Calculated properties

According to Meep, on r2SCAN+U with the gap of HSE06, Ca2Mn3O8 (C2/m, monoclinic) has a wire-grid polarizer extinction ratio at 365 nm of 0.4 dB and a pass-axis transmittance of the wire grid at 365 nm of 96 %.
At the Boltzmann equation in r2SCAN level, BiAl2S4 (P4/nnc, tetragonal) shows a r2SCAN BTE coherent share of κ_lat at 300 K of 5.00 %, a κ_L,max/κ_L,min at 300 K (r2SCAN, BTE) of 2.06, a minimum over directions of the lattice thermal conductivity κ_l at 300 K from r2SCAN Boltzmann transport of 4.02 W/(m·K), a mean relative phonon linewidth at 300 K (BTE, r2SCAN) of 1.50 %, a Tr(κ_L)/3 at 300 K from DFT (r2SCAN) and the Boltzmann transport equation of 5.44 W/(m·K) and an isotropically averaged lattice contribution to the thermal conductivity for a crystallite size of 20 nm at 300 K (DFT, r2SCAN) of 1.88 W/(m·K).
According to r²SCAN, the (211) surface plane of α-CsCl (Pm-3m, cubic) has a surface formation energy of 0.19 J/m^2.
At the r²SCAN level, K2NaTiOF5 (I4mm, tetragonal) shows a calculated lowest direct bandgap of 4.61 eV.
At the r²SCAN level, LaPdSbO6 (P312, trigonal) shows a G of 55 GPa and an E-modulus of 146 GPa.
At the AMSET in r2SCAN with spin-orbit coupling level, AgCd2AlSe4 (Pmn21) (temperature: 300, carriers: holes, doping: 19) shows a μ_h (AMSET, 300 K) of 14 cm² V⁻¹ s⁻¹, a p-type Seebeck coefficient S (10¹⁹ cm⁻³, 300 K, AMSET) of 321 μV K⁻¹ and a (S²σ)_max for hole doping (AMSET, T = 300 K) of 8.6 μW/(cm K²).
At the r²SCAN level, Ag2SnSeS2 (Cc, monoclinic) shows a crystallographic density D_x of 5.16 g/cm3, a decomposition energy (negative if stable) of 7 meV atom⁻¹ and an atomisation energy per atom of 3.20 eV atom⁻¹.
At the r²SCAN level, ZrNbC2 (R-3m) shows an avg. imaginary dielectric constant from band-to-band transitions (800–2500 nm) of 16.4, an average 700–1350 nm optical absorption per particle volume for a small spherical nanoparticle in water of 12.6 μm² per μm³ and an average 400–700 nm optical absorption per particle volume for a small spherical nanoparticle in water of 11.1 μm² per μm³.
According to r2SCAN's bands fitted to HSE06's (with spin-orbit coupling), ordered Hg0.25Zn0.75Se (Pmn21, orthorhombic) has an electronic band gap used (HSE06 hybrid functional, spin-orbit effects included) of 1.50 eV.
At the r²SCAN level, the (100) surface of Nb3Rh7 (C2/m) shows a surface formation energy of 2.47 J/m^2.
At the phonons at Γ and the response to a field (r2SCAN+U) level, Sr4Cu2O7 (C2/m, monoclinic) (temperature: 900, bands: hse06, carriers: electrons, doping: 19) shows an ε_static as supplied to AMSET of 10.5 and an effective polar optical phonon energy ħω_po of 43 meV.
According to r²SCAN, PbBiVO5 (C2/m, monoclinic) has a mean atomic volume of 15.2 Å³/atom.
According to r2SCAN, harmonic, wadeite-type Rb2HfSi3O9 has a minimum optical phonon frequency at q = 0 (r2SCAN, imaginary given as negative) of 65 cm^-1, a maximum Γ-point phonon frequency ω_max (r²SCAN, no non-analytic term correction) of 1167 cm^-1, a lowest phonon frequency at cell-doubling wave vectors from r2SCAN (negative values denote imaginary modes) of 32 cm^-1, a most negative vibrational frequency with the r2SCAN meta-GGA (0 if all frequencies are real) of 0 cm^-1, a maximum phonon frequency (r2SCAN) of 1167 cm^-1 and a r²SCAN mean phonon frequency of 437 cm^-1.
According to HSE, BaInAlTe4 (P4/nbm, tetragonal) has a calculated energy gap of 1.67 eV.
At the r2SCAN, harmonic level, Ba3Lu2O5Te (P4/mmm, tetragonal) shows a minimum optical phonon frequency at q = 0 (r2SCAN, imaginary given as negative) of 31 cm^-1, a maximum Γ-point phonon frequency ω_max (r²SCAN, no non-analytic term correction) of 702 cm^-1, a lowest phonon frequency at cell-doubling wave vectors from r2SCAN (negative values denote imaginary modes) of -41 cm^-1, a most negative vibrational frequency with the r2SCAN meta-GGA (0 if all frequencies are real) of -41 cm^-1 and a maximum phonon frequency (r2SCAN) of 746 cm^-1.
At the HSE level, CaGe(PO4)2 (C2/c, monoclinic) shows a calculated lowest direct bandgap of 6.67 eV.
According to r²SCAN, the (110) surface plane of NiIrP (F-43m, cubic) (without spin polarization) has a workfunction of 5.01 eV.
At the PBE0 level, MgTe2O5 (Pbcn, orthorhombic) shows a net spin moment of 0.00 μB per atom.
According to Boltzmann equation in r2SCAN+U, BaGd2NiO5 (Immm, orthorhombic) has a relative contribution of phonon coherences to the lattice thermal conductivity at 300 K (BTE, r2SCAN+U) of 14.02 % and an average frequency-normalised phonon broadening at 300 K at the r2SCAN+U level of 5.2 %.
According to r2SCAN, from the Fermi surface, Ti2ZnN (Cmcm, orthorhombic) has a directionally averaged Drude plasma energy of 2.97 eV.
According to r²SCAN, Cs2PtC2 (P-3m1, trigonal) has a mean atomic volume of 29.2 Å³/atom. Experiment gives it a volume of 28.71 Å³/atom (diffraction).
According to HSE, alpha-Ga4GeO8 (C2/m) has a mean atomic volume of 10.9 Å³/atom. Measurements on it find a volume of 10.84 Å³/atom (diffraction).
According to Boltzmann equation in r2SCAN+rVV10, Sr3(BO3)P (P63/mmc, hexagonal) has a wave-like tunneling fraction of the lattice thermal conductivity at 300 K from r2SCAN with van der Waals corrections of 5.21 %, a κ_L,max/κ_L,min at 300 K (r2SCAN, BTE) of 1.09, a minimum over directions of the lattice thermal conductivity κ_l at 300 K from r2SCAN Boltzmann transport of 3.18 W/(m·K), a r2SCAN+vdW average phonon linewidth-to-frequency ratio at 300 K of 2.0 % and a Tr(κ_L)/3 at 300 K from DFT (r2SCAN) and the Boltzmann transport equation of 3.38 W/(m·K).
At the Boltzmann equation in r2SCAN level, AgZn2InPo4 (I-42m, tetragonal) (remark: without scattering by electrons) shows a κ_L,max/κ_L,min at 300 K (r2SCAN, BTE) of 1.17, a minimum over directions of the lattice thermal conductivity κ_l at 300 K from r2SCAN Boltzmann transport of 1.76 W/(m·K) and a Tr(κ_L)/3 at 300 K from DFT (r2SCAN) and the Boltzmann transport equation of 1.96 W/(m·K).